DFT results

1. monoclinic VNbTaN₃ (space group Pm), -2.4% biaxial strain in the (100) plane: MACE-MPA-0 (machine-learned potential) atomic volume 10 Å3/atom
2. tetragonal IrRuCr₆N₂ (space group P4/mmm): DFT-PBE a 3.808 angstrom, cell length c 7.619 angstrom, theoretical density 9.518 g/cm³, mean NN distance 2.061 angstrom
3. cubic PdSb (space group F4̄3m): DFT-r2SCAN atomic volume 26 Å3/atom [observed: PdSb (P63/mmc): volume = 20.10 Å³/atom (diffraction)]
4. trigonal Sc₂Ge₂Se₅ (space group P3̄m1): DFT (LDA) atomic volume 22 Å3/atom
5. monoclinic MoWS₄ (space group Pm): DFT (LDA) electronic DOS in a window of about ±0.4 eV centered on the Fermi energy 0.318 states/eV per atom
6. monoclinic SiGe (space group Cm), -0.8% biaxial strain in the (001) plane: HSE06@PBE calculated Eg (direct) 1.216 eV
7. TaWMoN3 (space group P-6m2): PET-OMAD-S (machine-learned potential) atomic volume 10 Å3/atom
8. Au3Ag2In2Sn2 (space group Imm2): TPSS (remark: doubtful: it includes the strain energy of another functional's geometry) E_form -0.1 eV per atom